Calculated properties

LaAg2In [Fm-3m] (+0.75% biaxial strain in the (110) plane) was studied in DFT-PBEsol, where its cell volume per atom equals 22.6 A^3/atom. When unstrained LaAg2In (Fm-3m) is measured, the volume is 22.90 Å³/atom (diffraction).
MnP-type FeAs [Pnma] (+3% biaxial strain in the (001) plane, other dimensions held) was studied in DFT-PBEsol, where its average nearest-neighbor distance ⟨dNN⟩ equals 2.338 Å, its shortest bond length from Fe to its first coordination sphere equals 2.338 Å and its first-shell Fe bond distance (max.) equals 2.488 Å.
LaFeAl2O6 (lanthanum iron aluminum oxide) [R32] was studied in DFT-PBE (remark: not the ground state), where its ΔEf equals -2.56 eV per atom.
Within DFT-PBE, SrMgZnN2 [P2/c] is found to have an average electron effective mass of 0.15 m0.